DFT results

crystal  symmetry  system  theory  remark  result  expt.
LiCo₆P₄  P-6m2  -  LDA  -  mean atomic volume 10.6 Å³/atom  -
Hf3SnS8  P2  -  SOGGA11  -  me* 0.70 m₀  -
Li₂YSbTe₄  P2/m  -  PBEsol  -  calculated VBM–CBM gap 0.83 eV  -
Nb2GaC  R-3m  -  r²SCAN  -  in-plane ρ0 × λ (⊥ c) 11.81 10⁻¹⁶ Ω m²; ρλ along the c-axis 12.23 10⁻¹⁶ Ω m²; structural energy difference relative to the R3m form 83.88 meV atom⁻¹  -
Bi₃Sb₂Te  P-3m1  -  PET-MAD-S 1.6 (machine-learned potential)  -  mean atomic volume 32.4 Å³/atom  -
Li₂TlAsI₆  R-3  -  r²SCAN  -  mh* (harmonic average over directions) 0.472 m₀  -
chalcopyrite magnesium germanium phosphide  -  -  optB88-vdW  doubtful: it includes the strain energy of another functional's geometry  enthalpy of formation -0.37 eV per atom  -
ordered In₀.₇₅Ga₀.₂₅P₀.₇₅As₀.₂₅  Cm  under biaxial strain of +2.4% in the (001) plane  evGW@r2SCAN  -  calculated minimum vertical band gap 0.892 eV  -
MgCdZnO₃  P3m1  under uniaxial strain of -1.5% in the [1-100] direction  HSE06  -  calculated VBM–CBM gap 1.98 eV  -
Lu2Nb2S3O5  P1  -  r²SCAN  -  mean atomic volume 15.7 Å³/atom  -
Al₂Cu  Pmmm  -  HSE12s  doubtful: it relaxed to a cell whose proportions differ from the given one's by over 8%  mean atomic volume 14.7 Å³/atom  Al2Cu (I4/mcm): volume 14.96 Å³/atom (diffraction)
BeMg3SeTe2S  Cm  -  r²SCAN  -  mean atomic volume 26.2 Å³/atom  -
dihafnium silicide  I4/mcm  under biaxial strain of +2.4% in the (001) plane  PBEsol  -  lowest Γ-point phonon frequency excluding acoustic modes (imaginary reported as negative) 103.2 cm-1  -
GeSi₂C₃  P3m1  using the TiSi₂C₃ cell parameters  PBEsol  -  static k value 10.9  -
wurtzite ZnTe  P63mc  +2.25% shear strain between [1-100] and [11-20]  SCAN+rVV10  -  E(ε) − E(0) 0.941 meV atom⁻¹; stress in shear 0.565 GPa  -
Sc₃Ir₂Ag  P4/mmm  -  LDA  -  mean atomic volume 16.7 Å³/atom  -
ordered In₀.₅Al₁.₅NSb  R3m  -  HSE06  -  lowest Γ-point phonon frequency excluding acoustic modes (imaginary reported as negative) 35.70 cm-1  -
Sc2GaN3  P21/m  -  PET-OMAD-S (machine-learned potential)  without LO-TO splitting  maximum zone-center phonon frequency (no LO-TO splitting) 663 cm-1  -
MgTiAu₂Si₂  P-6m2  -  r2SCAN-L  -  net magnetization 0.04 μB/atom  -
YScCSe  P-6m2  -  HSE06  doubtful  calculated VBM–CBM gap 0.31 eV  -
ordered In₀.₂₅Ga₀.₇₅Sb  Pmm2  -  LDA  -  mean atomic volume 29.2 Å³/atom  -
La₂Lu₄CuAg  I4mm  -  HSE06  -  polycrystalline shear wave velocity 1.610 km s⁻¹; Debye temperature from elastic wave velocities 174.9 K  -
ringwoodite (magnesium orthosilicate)  -  under uniaxial strain of -1.5% in the [111] direction  PBEsol  -  calculated VBM–CBM gap 4.94 eV  unstrained Mg2SiO4 (forsterite, Pnma): band gap 7.8 eV
scandium monosilicide  Pnma  -  r2SCAN-L  -  density of electronic states g(E) within roughly 0.2 eV on either side of the Fermi level 0.480 states/eV per atom  -